Task: estimate the GW (G0W0 from PBE) result for open-framework silicon (Si24).
Answer: calculated lowest direct band-gap energy E_dir 1.113 eV
In experiments on it, the smallest direct gap is 1.51 eV (single crystal, optical absorption).